Simulation summary

rhombohedral GaLaO3 (R-3c), -1.2% biaxial strain in the (0001) plane
functional: r2SCAN
mean atomic volume: 11.6 Å³ per atom
lab value: unstrained GaLaO3 (R-3c): volume 11.91 Å³/atom (diffraction)

Ag2FI (R-3m)
functional: PET-MAD-S 1.6 (machine-learned potential)
remark: doubtful: it relaxed to a cell whose proportions differ from the given one's by over 8%
softest optical mode frequency at q = 0 (negative if unstable): 54.94 cm^-1

ZrSi3C2Ge2 (P3m1)
functional: LDA
DOS within ~0.4 eV of EF: 0.273 states/eV per atom

orthorhombic CNNb2 (Pmmn), uniaxial strain ∥ [001]: +2%
functional: PBEsol
lattice parameter a: 3.097 angstrom
b-axis lattice constant: 4.390 angstrom
unit-cell edge length c: 6.400 angstrom
D_calc: 8.085 g cm⁻³
mean distance to the closest neighbouring atom: 2.186 angstrom
minimum first-shell distance around Nb: 2.183 angstrom

orthorhombic AsGaIn2N2 (Imm2)
functional: MACE-MPA-0 (machine-learned potential)
formation enthalpy: -0.06 eV atom⁻¹

tetragonal AlInN4Sc2 (I-4m2), under biaxial strain of +1.6% in the (100) plane, other dimensions fixed
functional: PBEsol
remark: without LO-TO splitting
highest optical phonon frequency at Γ: 565 cm^-1

tetragonal Ru2TiW (P4/mmm)
functional: WC
mean atomic volume: 14.4 Å³ per atom

Ti2Fe4SnC (P4/mmm)
functional: SevenNet-l3i5 (machine-learned potential)
remark: doubtful: it relaxed to a cell whose proportions differ from the given one's by over 8%; without LO-TO splitting
highest optical phonon frequency at Γ: 295 cm^-1

monoclinic AlIn7N8 (Cm)
functional: MACE-MPA-0+D3(BJ) (machine-learned potential)
formation enthalpy: -0.22 eV atom⁻¹

rock salt CNb
functional: optB88-vdW
DOS within ~0.2 eV of EF: 0.381 states/eV per atom
average Fermi velocity: 7.855 10⁵ m/s
GH: 197.1 GPa
aggregate Young's modulus Y (VRH): 483.7 GPa
stiffness matrix element C11: 645.1 GPa
stiffness matrix element C12: 120.3 GPa
lab value: shear modulus 167 GPa (average shear modulus), Young's modulus 455 GPa (nanoindentation), C11 620 GPa (rock salt, single crystal), C12 200 GPa (rock salt, single crystal)

BiFSe2Sr, two-dimensional (2D) nanosheet, at the lattice parameters of SrBiS2F
functional: LDA
EA: 4.50 eV

orthorhombic O4RuV (Cmmm), uniaxial strain ∥ [001]: -2.4%
functional: CHGNet 0.3.0 (machine-learned potential)
remark: doubtful: it relaxed to a cell whose proportions differ from the given one's by over 8%
mean atomic volume: 10.6 Å³ per atom

InGaAl2O6 (R3)
functional: MACE-MPA-0+D3(BJ) (machine-learned potential)
remark: without LO-TO splitting
highest optical phonon frequency at Γ: 690 cm^-1

Be2YN2Cl (P-6m2)
functional: PBEsol
remark: doubtful
directionally averaged hole effective mass (harmonic mean): 1.182 m₀

hexagonal GeNi2 (P6_3/mmc), uniaxial strain ∥ [0001]: +2%
functional: PBEsol
mean atomic volume: 11.6 Å³ per atom

InAlSb2 (R3m), at 0.5 GPa
functional: HSE06@PBE
calculated minimum vertical band gap: 0.857 eV

BaCoPtAs2 (I-4m2)
functional: MACE-MPA-0 (machine-learned potential)
remark: not the ground state
stiffness matrix element C44: 27.84 GPa

monoclinic AlAsGa3P2Sb (Pm)
functional: PBEsol
energy difference ΔE with respect to the Pmm2 ordered configuration: -12.17 meV atom⁻¹

hexagonal AgNa5Te3 (P-62m)
functional: PBEsol
mean atomic volume: 32.3 Å³ per atom

antifluorite Rb2O (Fm-3m)
functional: PBEsol
mean atomic volume: 25.1 Å³ per atom
lab value: volume 25.52 Å³/atom (diffraction)

Zr2Cd (I4/mmm)
functional: PET-OMat-S (machine-learned potential)
mean atomic volume: 22.5 Å³ per atom

cubic C4Si3Sn (P-43m), uniaxial strain ∥ [111]: +1%
functional: GW (G0W0 from PBE)
calculated band gap: 2.40 eV

trigonal Pb2SeTe2Zn (P3m1), at 3 GPa
functional: LDA
mean atomic volume: 25.9 Å³ per atom

HfZrO4 (Cmmm)
functional: PW91
remark: doubtful
average electron effective mass: 0.89 m₀